First-principles data

| formula | symmetry | case | method | remark | result | experiment |
|---|---|---|---|---|---|---|
| TiSeS$_4$ | P2/m | (100) biaxial strain, ε = -3.6% | HSE06+D3 | - | first-shell Se bond distance (max.) 2.426 Å; ε$_⊥$ (normal to the (100) plane) 1.778 % | - |
| MnK$_3$O$_4$ | I$\bar{4}$2m | - | TM | - | maximum local spin moment 1.581 μB | - |
| Mo$_6$Nb$_5$Ta | Immm | (100) biaxial strain, ε = -3% | SevenNet-0 (machine-learned potential) | - | V/N 17 Å³ per atom | - |
| LaSb$_2$ | Cmmm | lattice fixed to that of LaBi$_2$ | vdW-DF2 | - | density of states within about 0.2 eV of the Fermi energy 0.479 states/eV per atom | - |
| Li3BiO4 | I-43m | - | DFT (LDA) | - | calculated direct gap E$_g$,dir 1.461 eV | - |
| Na2TlPTe4 | I-42m | - | SevenNet-l3i5 (machine-learned potential) | doubtful: it relaxed to a cell whose proportions differ from the given one's by over 8%; without LO-TO splitting | highest-frequency Γ mode without LO–TO splitting 334 cm⁻¹ | - |
| Lu2S2Te | Immm | - | hybrid DFT (HSE06) | - | calculated direct gap E$_g$,dir 2.863 eV | - |
| LaLuAsBi | R3m | (0001) biaxial strain, ε = -1.5% | DFT (r2SCAN) | - | ε$_⊥$ (normal to the (0001) plane) 1.284 % | - |
| FeGe2F6 | P-1 | -2% biaxial strain in the (001) plane | rev-vdW-DF2 | - | V/N 16 Å³ per atom | - |
| Fr2PtF5 | P4/mmm | - | OFR2 | doubtful: it includes the strain energy of another functional's geometry | enthalpy of formation -2.1 eV/atom | - |
| CoNi3Sn2 | P-3m1 | -3.6% biaxial strain in the (0001) plane | DFT (r2SCAN) | - | density of states within about 0.2 eV of the Fermi energy 0.628 states/eV per atom; energy relative to the unstrained structure 47.25 meV/atom; average of the two in-plane principal stresses (tension taken as positive) -15.81 GPa | - |
| TiCdO$_3$ | Pnma | +1.6% [001] uniaxial strain, lateral dimensions fixed | M08-SO | - | calculated E$_g$ 6.9 eV | unstrained TiCdO3 (Pnma): band gap = 2.8 eV (powder, diffuse reflectance) |
| Pt$_3$Cr | I4/mmm | ferromagnetic order | DFT-PBEsol | - | enthalpy of formation -0.2 eV/atom | - |
| ordered Cd$_{0.75}$Hg$_{0.25}$S$_{0.75}$Se$_{0.25}$ | Amm2 | - | PET-OMat-S (machine-learned potential) | - | incompressibility 50 GPa | - |
| C$_{12}$H$_{12}$O$_4$ | C2/m | at 1.5 GPa | DD-r²SCANH | - | calculated E$_g$ 7.7 eV | - |
| Al$_3$B$_3$P$_4$As$_2$ | P3m1 | - | DFT (LDA) | - | calculated E$_g$ 0.2 eV | - |